First-principles data

According to r²SCAN, BaSrSn (space group Pnma) has a static relative permittivity of 26.8.
According to r2SCAN+U and HSE06, Bi₂MnPdO₆ (space group No. 146) has a static relative permittivity of 40.8.
According to r²SCAN, Mg2B2O5 (space group P-1) has a static relative permittivity of 6.7. In experiments on Mg2B2O5 (P-1), the static permittivity is 6.6 (polycrystal, 97% dense, dielectric resonator).
At the r2SCAN+U and HSE06 level, Rb2NaTiF6 (space group Immm) shows a static relative permittivity of 6.5.
At the r2SCAN and r2SCAN+rVV10 level, C₁₈H₁₆N₁₄O₂Zn (space group No. 2) shows a static relative permittivity of 4.2.
According to r2SCAN+U and HSE06, Mg3Ni5O8 (space group R-3m) has a static relative permittivity of 10.8.
According to r2SCAN+U and HSE06, K₂Fe₂O(AsO₄)₂ (space group No. 62) has a static relative permittivity of 10.7.
According to r²SCAN, BiPtSbO₆ (space group No. 163) has a static relative permittivity of 20.7.